BiBe$_{2}$I (No. 156) | LDA | computed bandgap energy: 0.00 eV
AlGa$_{3}$O$_{6}$ (No. 8), uniaxial strain ∥ [001]: -0.75% | GGA-PBE | computed bandgap energy: 2.45 eV; vs experiment: Al0.5Ga1.5O3 (alloy, monoclinic beta, C2/m): band gap = 5.15 eV (film, XPS energy loss onset)
AlIrCo$_{2}$ (No. 12), with the lattice vectors of Co$_{2}$NiAl | GGA-PBE | computed bandgap energy: 0.00 eV
GaLi$_{2}$Sr (No. 166) | r²SCAN | computed bandgap energy: 0.00 eV
MgCd$_{2}$S$_{2}$Se (No. 44) | GGA-PBEsol | computed bandgap energy: 1.48 eV
MoW$_{3}$S$_{8}$ (No. 25) | GLLB-SC | computed bandgap energy: 1.41 eV; vs experiment: Mo0.25W0.75S2 (alloy, P63/mmc): band gap = 2.27 eV (1 layer, 300 K, scanning tunnelling spectroscopy)
CdSn3O4 (P4mm), on the lattice of MgSn3O4 | LDA | computed bandgap energy: 0.24 eV
MnVP (No. 129) | r²SCAN (remark: doubtful) | computed bandgap energy: 0.00 eV